Cl8 Na1 Np1 Tl2 (P2/m) by r2SCAN+rVV10 -> net magnetic moment 0.17 μB per atom
Ba4Rh3NbO12 (R-3m) by DFT (r2SCAN) -> net magnetic moment 0.00 μB per atom
Ni2CoTe3 (P21/m) by r2SCAN+rVV10 -> net magnetic moment 0.27 μB per atom
Pa2ScB6C3 (P6/mmm) by DFT (r2SCAN) -> net magnetic moment 0.03 μB per atom
Ni1 O6 Ru1 Sr1 (C2) by r2SCAN+U -> net magnetic moment 0.22 μB per atom
Al4 V2 Zr1 (I4/mmm) by DFT (r2SCAN) -> net magnetic moment 0.00 μB per atom
Co1 Ga1 Ru1 Zr1 (F-43m) by DFT (r2SCAN) -> net magnetic moment 0.00 μB per atom
Cl6 Cs1 Na1 Ru1 (C2) by r2SCAN+rVV10 -> net magnetic moment 0.00 μB per atom
Co1 Rh5 (P-3m1) by DFT (r2SCAN) -> net magnetic moment 0.45 μB per atom
Ni1 Pt1 Rh1 Ru1 (I-4m2) by DFT (r2SCAN) -> net magnetic moment 0.00 μB per atom
Eu1 Pd3 S4 (Pm-3n) by DFT (r2SCAN) -> net magnetic moment 0.82 μB per atom [experimental value: Eu1 Pd3 S4 (Pm-3): saturation moment per atom = 0.4625 μB (in a saturating field, magnetisation below 3 K)]
Ta6 V1 W1 (I4/mmm) by DFT (r2SCAN) -> net magnetic moment 0.00 μB per atom
O9 Sr2 V3 (P2_1/c) by r2SCAN+U -> net magnetic moment 0.00 μB per atom
Cu1 Na1 O14 S4 (P2_1/c) by DFT (r2SCAN) -> net magnetic moment 0.00 μB per atom
Co1 Ga1 Mn1 O4 (P4_122) by r2SCAN+U -> net magnetic moment 0.14 μB per atom
HfTiNb2 (F-43m) by DFT (r2SCAN) -> net magnetic moment 0.37 μB per atom
KCu3Cl6 (C2/m) by r2SCAN+U -> net magnetic moment 0.00 μB per atom
Fe1 In3 Pt12 (P4/mmm) by DFT (r2SCAN) -> net magnetic moment 0.33 μB per atom
Si1 Ti1 Zr1 (P4/nmm) by DFT (r2SCAN) -> net magnetic moment 0.00 μB per atom
Ga1 Mg1 O4 V1 (Imma) by r2SCAN+U -> net magnetic moment 0.00 μB per atom
Br6 Cs3 Np1 (P2_1/c) by r2SCAN+U -> net magnetic moment 0.40 μB per atom
EuClF (P4/nmm) by DFT (r2SCAN) -> net magnetic moment 2.33 μB per atom
CaMnGe2 (P21/m) by DFT (r2SCAN) -> net magnetic moment 0.00 μB per atom
Ni3 Pt1 V1 (Cm) by DFT (r2SCAN) -> net magnetic moment 0.21 μB per atom
Ta1 Zn8 Zr3 (R3m) by DFT (r2SCAN) -> net magnetic moment 0.00 μB per atom
Mg4 Mn6 O15 Rb1 (Im-3m) by r2SCAN+U -> net magnetic moment 0.81 μB per atom
Nb1 Ni1 O6 Sr2 (I4/m) by r2SCAN+U -> net magnetic moment 0.10 μB per atom
Ba2 Pu1 S6 Sc1 (P2_1/c) by r2SCAN+rVV10 -> net magnetic moment 0.00 μB per atom
Y8ZnAl2 (C2/m) by DFT (r2SCAN) -> net magnetic moment 0.11 μB per atom
Br6 Ce1 Mg1 Tl1 (P-31c) by r2SCAN+U -> net magnetic moment 0.11 μB per atom
C1 Cr1 Li2 O7 P1 (P2_1) by r2SCAN+U -> net magnetic moment 0.00 μB per atom
Cs3PbMn2Cl9 (P-3m1) by r2SCAN+U+rVV10 -> net magnetic moment 0.00 μB per atom